Calculated properties

ZnSiO3 in C2/m | AM05 | calculated largest spacing between adjacent energy levels near the Fermi level 2.837 eV | calculated E_LUMO − E_HOMO 2.837 eV
TiVO4 in I-4m2 | PET-OMat-S (machine-learned potential) | volume per atom 11.6 Å³/atom
β-V2N in P-31m | revPBE | N(E) within ~0.4 eV of EF 0.589 states/eV per atom
SiS2 in P42/nmc, isolated sheet, 4 layers | HSE06@PBE | calculated minimum direct band gap 3.056 eV
ScAlTaVO8 in I-4 | PBEsol+U (remark: doubtful: it includes the strain energy of another functional's geometry) | mixing energy relative to Sc2TaVO8 and Al2TaVO8 in the I-4 structure 67.68 meV per atom
Zn5S4Se in Imm2, (1 0 0) surface plane, 5.7 Å film | LDA | electron affinity (EA) 3.72 eV
WMoTe4 in C2/m | PET-MAD-S 1.6 (machine-learned potential) (remark: doubtful: it includes the strain energy of another functional's geometry) | enthalpy of formation -0.19 eV per atom
MoAu in R-3m | MACE-MPA-0 (machine-learned potential) | mixing energy relative to Mo and Au in the Im-3m structure 561.5 meV per atom
CoCl2 in P-3m1, isolated sheet, 3 layers | HSEsol | VBM depth below vacuum 8.01 eV
BiSbTe3 in Cm, neutral V_{Bi} (site 2 of 3), 40-atom cell | PBE+D3(BJ) | calculated largest spacing between adjacent energy levels near the Fermi level 0.277 eV | calculated E_LUMO − E_HOMO 0.000 eV
MgCdZnO3 in P3m1, (11-20) surface plane, 9.4 Å film | r²SCAN | electron affinity (EA) 4.04 eV
GeSiO4 in I41md, (110) surface, 8.6 Å film | rigid-ion Morse (force field) | γ_surf 1.87 J m⁻²
1T-TiS2 in P-3m1, neutral Ti interstitial, under +1.5% of biaxial strain in the (0001) plane, 27-atom cell, S-rich | rSCAN (remark: doubtful: it includes the strain energy of another functional's geometry) | E_form 1.66 eV
moncheite (PtTe2), (11-20) surface plane, 4.1 Å film | LDA | N(E) within ~0.2 eV of EF 0.533 states/eV per atom
MgSb2O6 in P42/mnm, neutral V_{Mg}, 36-atom cell | revTPSS (remark: doubtful: the moment doesn't fit the electron count, so bands are partly filled on this k-mesh) | calculated largest spacing between adjacent energy levels near the Fermi level 1.383 eV | calculated E_LUMO − E_HOMO 0.000 eV [experiment: undoped MgSb2O6 (P42/mnm): optical gap 4.3 eV (powder, optical)]
Hf3S5Se in Cm, isolated sheet, 2 layers | LDA | electron affinity (EA) 5.45 eV
TaN, slab cut parallel to the (11-20) plane, about 9 Å thick, with W for the outermost Ta | GGA-PBEsol | work function φ 4.82 eV
TiSiC2 in R3m, (11-20) surface plane, 6.3 Å film | LDA | VBM depth below vacuum 4.23 eV
2H-WSSe in P63mc, sheet, 2 layers | PBE0@PBE (remark: doubtful) | VBM depth below vacuum 4.90 eV
3R-MoSe2 in R3m, isolated sheet, 1 layer | PBE+D3(BJ) | hole effective mass (harmonic mean over directions) 0.665 m0
MgW in Cmmm | GGA-PBE | a-axis length 3.347 Å | b-axis lattice constant 4.308 Å | c lattice constant 4.747 Å | calculated density 10.10 g/cc | average nearest-neighbor distance 2.728 Å | minimum nearest-neighbour distance 2.728 Å
wurtzite AlP in P63mc, (10-10) surface, 6.7 Å film | LDA | γ_surf 0.94 J m⁻²
Sn2S2SeTe in P1, Br_{S} (site 4 of 4), 1 in 8 | r²SCAN | N(E) within ~0.4 eV of EF 0.222 states/eV per atom
MoSTe in R3m, isolated sheet, 1 layer | HSE06@PBE (remark: doubtful) | VBM depth below vacuum 6.12 eV